DFT results

SrCeO3 (No. 156), biaxial ε∥ = -1%, (0001) plane by DFT-PBE -> relative change in the (0001) interplanar spacing 1.038 %
Sn2ScTaO6 (Pmm2) by r2SCAN+rVV10 -> mean atomic volume 13.6 A^3/atom
SrAl2HfO6 (Imm2), -0.8% biaxial strain in the (001) plane by DFT-PBE -> maximum first-shell bond length around strontium 2.508 Å, relative change in the (001) interplanar spacing 0.443 %
LaTiFe4Si4 (No. 12) by SevenNet-0 (machine-learned potential) -> VRH shear modulus G 47.14 GPa, Young's modulus (Voigt–Reuss–Hill average) 128.9 GPa
YAgV2O6 (Pmn21) by DFT-r2SCAN -> net magnetization 0.00 μB/atom
HfVAsP (No. 44) by vdW-DF-cx -> net magnetization 0.10 μB/atom
ordered AlAs0.5Sb0.5 (No. 160) by revPBE+D3(BJ) -> lowest zone-centre optic mode frequency (negative when imaginary) 57.04 1/cm
CoTiAl2 (No. 160) by PET-OMat-S (machine-learned potential) -> VRH shear modulus G 18.09 GPa, Young's modulus (Voigt–Reuss–Hill average) 51.31 GPa, C11 115.5 GPa, C12 93.69 GPa, C13 81.96 GPa, C33 222.3 GPa
ordered PtGe0.25Si0.75 (No. 11) by DFT (LDA) (remark: doubtful: it includes the strain energy of another functional's geometry) -> formation energy per atom -0.66 eV/atom
ordered HgSe0.5Te0.5 (No. 115) by DFT-PBE -> lowest zone-centre optic mode frequency (negative when imaginary) 14.89 1/cm
PbS (Fm-3m), on the lattice of BaS by GLLB-SC -> conduction-band effective mass 0.25 m0 [measured: unstrained PbS (halite, Fm-3m): electron mass 0.16 m_e]
orthorhombic tridymite (SiO2) (No. 20) by GW (G₀W₀@PBE) -> calculated band-gap energy 8.64 eV [measured: SiO2 (amorphous): band gap 8.8 eV (photoconductivity threshold taken as the gap)]
Sb2SeTe2, sheet, +3.6% biaxial strain in its plane by HSE06@PBE -> calculated band-gap energy 0.93 eV
AgCrSe2 (No. 160), biaxial ε∥ = +1%, (0001) plane by DFT-PBE -> relative change in the (0001) interplanar spacing -0.800 %
kesterite Cu2ZnSnS4, biaxial ε∥ = +1%, (001) plane by CHGNet 0.3.0 (machine-learned potential) -> elastic strain energy 0.635 meV/atom, half-trace of the in-plane stress tensor (compression negative) 0.432 GPa
Li2GeO3 (No. 36), biaxial ε∥ = -1.6%, (001) plane by PET-MAD-S 1.6 (machine-learned potential) -> mean atomic volume 10.3 A^3/atom [measured: unstrained Li2GeO3 (Cmc21): volume 10.66 Å³/atom (diffraction)]